First-principles data

r2SCAN meta-GGA gives WSn (P213) a shear modulus of 54 GPa and an elastic modulus (E) of 146 GPa.
HSE06 hybrid DFT gives Ca3BiAs (Pmmn) a calculated lowest direct bandgap of 1.17 eV and a calculated electronic band gap E_g with SOC included of 0.90 eV.
r2SCAN meta-GGA gives Rb2Zn3GeAs4 (C222) a shear modulus of 15 GPa and an elastic modulus (E) of 38 GPa.
r2SCAN meta-GGA gives a neutral Se vacancy in RuAsSe (P21/c) (Se-rich) a defect formation energy of 3.9 eV.
r2SCAN meta-GGA gives the (110) surface plane of Zr4ZnGa3 (Pmm2) a surface energy γ of 1.7 J m⁻².
HSE06 hybrid DFT gives CaTa2O6 (Pmma) a ΔE_f of -3.1 eV atom⁻¹.
r2SCAN+U ΔSCF, scaled to measurement predicts that La3Al5O12 (Ia-3d) has an estimated energy of the first Ce³⁺ 4f–5d absorption band of 2.35 eV.
the study of doping limits (r2SCAN, against HSE06's band edges) gives PbGa2O5 (Cmcm) an n-type Fermi-level pinning position below the conduction band edge of 0.26 eV and a p-type doping limit relative to the valence band maximum of 1.50 eV.
r2SCAN meta-GGA predicts that the (211) surface plane of Ta5Ga3 (I4/mcm) has a surface energy γ of 2.5 J m⁻².
r2SCAN meta-GGA predicts that BaLaSn (I4/mmm) has a shear modulus of 19 GPa and an elastic modulus (E) of 47 GPa.
r2SCAN meta-GGA gives the (112) surface of ZrRhP (Pnma) a vacuum work function of 4.1 eV.
r2SCAN+rVV10 gives Bi3SbTe6 (R-3m) a compression modulus of 30 GPa.
HSE06 hybrid DFT gives Y16NiW7O48 (P1) a calculated energy gap of 1.9 eV.
r2SCAN meta-GGA predicts that alpha-quartz-type GaAsO4 has a V/N of 14 Å³ per atom. In experiments on it, the volume is 13.61 Å³/atom (173 K, diffraction).
r2SCAN meta-GGA gives Ti35Sn (P-6m2) a compression modulus of 118 GPa.
the study of a defect (r2SCAN, along one configuration coordinate) gives Mn on Si's site in Cd2SnSiP4 (I-4) a full width at half-maximum (FWHM) of the defect-related PL band at 300 K of 0.23 eV and a Huang-Rhys factor of the defect of 5.9.
G0W0 from r2SCAN predicts that LaMgH5 (Cmcm) has a calculated G₀W₀ quasiparticle band gap of 3.06 eV.
the study of doping limits (r2SCAN+rVV10, against HSE06's band edges) gives ordered MoTe0.5Se1.5 (P3m1) an n-type Fermi-level pinning position below the conduction band edge of -0.97 eV and a p-type doping limit relative to the valence band maximum of -1.10 eV.
r2SCAN meta-GGA predicts that the (102) surface plane of CoSi3P3 (P21) (no spin) has a surface energy γ of 1.3 J m⁻².
r2SCAN meta-GGA gives wurtzite-derived Mg2PN3 a density ρ of 3.12 g/cm³ and an atomization energy per atom of 4.65 eV atom⁻¹.
r2SCAN meta-GGA predicts that CdNi4O8 (R-3m) has a shear modulus of 55 GPa and an elastic modulus (E) of 143 GPa.
r2SCAN meta-GGA gives the (110) surface plane of Mn3Fe (Pmmm) an adsorption energy of the undissociated CO molecule with the r²SCAN meta-GGA of -1.59 eV.
DFT-LDA gives the (100) surface plane of Sc3Ag4Al4 (Immm) a vacuum work function of 3.8 eV.
evGW0 gives Mg2ZnWO6 (R3) a calculated energy gap of 5.6 eV.